[DFT-LDA] RuNbSb half-Heusler (remark: without LO-TO splitting): highest-frequency Γ mode without LO–TO splitting = 240 cm⁻¹
[DFT-LDA] Al8As7Sb (Pm), +2.4% uniaxial strain along [010]: mh* (harmonic average over directions) = 0.292 m_e
[HSE06@PBE] WS2 (P63/mmc, hexagonal), using the WSe2 cell parameters: calculated Eg = 1.18 eV; vs experiment: unstrained WS2 (2H, P63/mmc): band gap = 1.35 eV (bulk)
[r2SCAN meta-GGA] TaTi2NbO8 (Pmmm): cell volume per atom = 11.2 Å³ per atom
[DFT-LDA] NiPd3Te4 (R3m, rhombohedral): cell volume per atom = 21.1 Å³ per atom
[DFT (PBEsol)] CdZn3Te4 (P-43m, cubic): polycrystalline shear modulus in the Voigt-Reuss-Hill approximation = 21.08 GPa, Hill-averaged Young's modulus = 55.22 GPa, elastic constant C11 = 66.61 GPa, elastic constant C12 = 39.40 GPa, elastic constant C44 = 28.26 GPa
[DFT-LDA] K2TeCl3I3 (R3m): mh* (harmonic average over directions) = 0.918 m_e
[PBE+D3] Zn2SSe (P-4m2, tetragonal) (remark: doubtful: it includes the strain energy of another functional's geometry): structural energy difference relative to the P3m1 form = -4.81 meV/atom
[r2SCAN+D3(BJ)] GaInSe2 (R3m, rhombohedral) (remark: doubtful: it includes the strain energy of another functional's geometry): ΔEf = -0.65 eV atom⁻¹
[SevenNet-0 (machine-learned potential)] FeVLi2S4 (C2/m, monoclinic): polycrystalline shear modulus in the Voigt-Reuss-Hill approximation = 21.48 GPa, Hill-averaged Young's modulus = 56.27 GPa
[DFT (PBEsol)] MoW4NbC6 (P-6m2, hexagonal): average DOS within approximately ±0.4 eV of the Fermi level = 0.267 states/eV per atom
[DFT (PBE)] SiSI2 (C2/m), -3% uniaxial strain along [010]: average DOS within approximately ±0.2 eV of the Fermi level = 0.375 states/eV per atom
[r2SCAN meta-GGA] MoS2, nanosheet (remark: without LO-TO splitting): highest-frequency Γ mode without LO–TO splitting = 468 cm⁻¹
[SevenNet-l3i5 (machine-learned potential)] AlLa3O6 (R32, rhombohedral): elastic constant C44 = 43.15 GPa, Poisson's ratio (Hill) = 0.332, polycrystalline longitudinal elastic wave velocity vl = 5.429 km s⁻¹, speed of sound (shear waves, polycrystal) = 2.724 km s⁻¹, Debye temperature from elastic wave velocities = 363.7 K
[LAK] ScN (P63/mmc, hexagonal), starting prototype: NiAs: calculated Eg = 0.57 eV; vs experiment: ScN (Fm-3m): band gap = 0.9 eV
[DFT (PBEsol)] BiIn (Pmmn, orthorhombic), biaxial ε∥ = -1%, (001) plane (remark: doubtful): Fermi velocity averaged over the Fermi surface = 10.01 10⁵ m/s
[AM05] Cd2AsI (P3m1, trigonal): elastic constant C44 = 3.08 GPa
[DFT (PBE)] NiCo2Fe (P4/mmm, tetragonal): total magnetic moment per atom = 1.64 Bohr magnetons per atom
[PET-OMat-S (machine-learned potential)] Ni4SiGe3 (Pmn21) (remark: without LO-TO splitting): highest-frequency Γ mode without LO–TO splitting = 362 cm⁻¹
[DFT-LDA] Zn5Mg3O8 (Cm, monoclinic), biaxial ε∥ = -1.5%, (100) plane: mh* (harmonic average over directions) = 0.687 m_e
[DFT (PBE)] Pd16V6Ge7 (I-42m, tetragonal): calculated band gap on the k-point mesh, which may exceed the true gap (0 if below 0.1 eV) = 0.00 eV
[HSE06 hybrid DFT] MgHg2SeTe2 (I-4m2, tetragonal): calculated Eg = 0.74 eV
[DFT (PBEsol)] NiTiZr2Si4 (Pm, monoclinic), biaxial ε∥ = -3%, (010) plane: average DOS within approximately ±0.2 eV of the Fermi level = 0.527 states/eV per atom, strain energy per atom = 20.03 meV/atom, average in-plane stress (tensile positive) = -6.621 GPa
[RPBE] Si3C2 (Imm2, orthorhombic), under 20 GPa: average DOS within approximately ±0.2 eV of the Fermi level = 0.160 states/eV per atom
[DFT-LDA] ScInSTe2, nanosheet, -2% equibiaxial in-plane strain (remark: without LO-TO splitting): highest-frequency Γ mode without LO–TO splitting = 299 cm⁻¹
[rev-vdW-DF2] Ge2BiSb3Te8 (Pm, monoclinic), under biaxial strain of +1.5% in the (001) plane, other dimensions fixed: strain energy per atom = 3.960 meV/atom, average in-plane stress (tensile positive) = 1.323 GPa
[rVV10] TaCrSe2Te2 (P-6m2, hexagonal) (remark: not the ground state): total magnetic moment per atom = 0.32 Bohr magnetons per atom
[PET-OMat-S (machine-learned potential)] MoWO6 (P6/mmm, hexagonal): B0 = 161 GPa
[r2SCAN+D3(BJ)] Mo2WTaSe8 (Pmm2, orthorhombic): cell volume per atom = 20.8 Å³ per atom
[RPBE] ZnCu2Ni (P4/mmm, tetragonal): cell volume per atom = 12.4 Å³ per atom; vs experiment: volume = 12.01 Å³/atom (diffraction)
[DFT (PBEsol)] Ni3Co3FeMn (R-3m, rhombohedral), biaxial ε∥ = -0.8%, (0001) plane: out-of-plane strain ε⊥ for the (0001) orientation = 0.324 %
[PET-OMat-S (machine-learned potential)] SnHf3 (Fm-3m, cubic): wavenumber of the lowest-lying optical phonon at the Brillouin zone centre (negative if imaginary) = 86.24 cm⁻¹